Sn$_{3}$BaTe$_{4}$ (Cmmm) was studied in hybrid DFT (HSE06), where its calculated band gap equals 0.68 eV.

As$_{2}$Ga$_{2}$AlSb$_{5}$ (R3m) was studied in PET-OMAD-S (machine-learned potential), where its energy of formation equals 0.11 eV/atom.

Within r²SCAN+D3(BJ), Sc$_{2}$H$_{2}$IBr$_{3}$ (P3m1) (remark: without LO-TO splitting) is found to have a top optical phonon of 995 cm-1.

IrCoNbSi$_{2}$ (I$\bar{4}$m2) was studied in TM, where its density of states within about 0.2 eV of the Fermi level equals 0.431 states/eV per atom.

Pt$_{5}$Se$_{6}$Te$_{4}$ (P3m1) (at 1 GPa) was studied in r²SCAN+D3(BJ), where its lowest optical phonon at the zone centre (negative if imaginary) equals 24.02 cm⁻¹.

InLiCs$_{2}$Cl$_{6}$ (P$\bar{3}$m1) (+0.75% uniaxial strain along [1-100]) was studied in DFT (r2SCAN), where its energy relative to the unstrained cell equals 0.125 meV/atom and its uniaxial stress, positive in tension equals 0.183 GPa.

CuNb$_{4}$ (Fmmm) was studied in PET-OMAD-S (machine-learned potential), where its volume equals 16.4 Å³/atom.

Pb2CdSn3S6 (C2/m) was studied in DFT (PBEsol) (remark: doubtful: the gap is so narrow that the bands may be inverted), where its mean electron mass equals 0.15 m_e.

Within DFT (r2SCAN), CuPdTi$_{6}$ (Pm$\bar{3}$) is found to have a bulk modulus of 137 GPa.

GaZn$_{2}$LiO$_{4}$ (I$\bar{4}$2m) was studied in DFT (r2SCAN), where its lowest optical phonon at the zone centre (negative if imaginary) equals 154.4 cm⁻¹.

HgCd$_{3}$Te$_{4}$ (Pmm2) was studied in hybrid DFT (HSE06), where its lowest optical phonon at the zone centre (negative if imaginary) equals 26.87 cm⁻¹.

rhombohedral perovskite LaCrO3 was studied in DFT (PBEsol) (remark: not the ground state), where its largest spin moment on one atom equals 2.274 μB. When LaCrO3 (orthorhombic perovskite, Pnma) is measured, the ordered moment is 2.5 μB (for Cr, neutron diffraction).

HfZrNb2Ge2 (I4mm) was studied in HISS, where its density of states within about 0.2 eV of the Fermi level equals 0.353 states/eV per atom.

Within DFT (r2SCAN), HgMgSe$_{2}$ (P$\bar{4}$m2) (+3.6% biaxial strain in the (001) plane, other dimensions held) is found to have a mean distance to the nearest neighbour of 2.665 Å, a shortest distance from Se to its first shell of neighbours of 2.640 Å and a longest distance from Se to its first shell of neighbours of 2.740 Å.

Within TPSS, NiB (I41/amd) is found to have a volume of 7.9 Å³/atom. In experiments on NiB (Cmcm), the volume is 8.02 Å³/atom (diffraction).

Within rVV10, V$_{2}$HfS$_{3}$Se$_{3}$ (P3m1) is found to have a volume of 21.2 Å³/atom.